DFT results

Sc$_{6}$BiSe$_{3}$ in P2$_{1}$/m, No. 11, (100) surface, 10.0 Å film
functional: DFT-HSE06
calculated bandgap energy: 0.00 eV

GaSe in Cmcm, No. 63
functional: HSE06+D3(BJ)
calculated bandgap energy: 1.69 eV
experiment: GaSe (layered): band gap 2.05 eV

YSiO in R$\bar{3}$m, No. 166
functional: HISS
calculated bandgap energy: 1.34 eV

Mg3Y2Au4 in P-3m1, (10-10) surface, 8.2 Å film
functional: DFT-HSE06
calculated bandgap energy: 0.00 eV

YBiV$_{2}$O$_{8}$ in I$\bar{4}$m2, No. 119
functional: DFT-r2SCAN
calculated bandgap energy: 3.03 eV
experiment: Bi0.5Y0.5VO4 (alloy, I41/amd): band gap 2.7 eV (diffuse reflectance onset)

ordered LiTe$_{0.5}$S$_{1.5}$ in P2$_{1}$/c, No. 14, (001) surface, 11.5 Å film
functional: DFT-HSE06
calculated bandgap energy: 1.80 eV
experiment: bulk LiTe0.5S1.5 (P21/c): optical gap 1.95 eV (at an unstated temperature, from the optical absorption spectrum)

Pt$_{4}$Zn$_{3}$Ga in I4/mmm, No. 139, (100) surface, 8.0 Å film
functional: HISS
calculated bandgap energy: 0.00 eV

Zn2Au2LaMg in P-3m1, #164, (11-20) surface plane, 8.9 Å thick
functional: AM05
calculated bandgap energy: 0.00 eV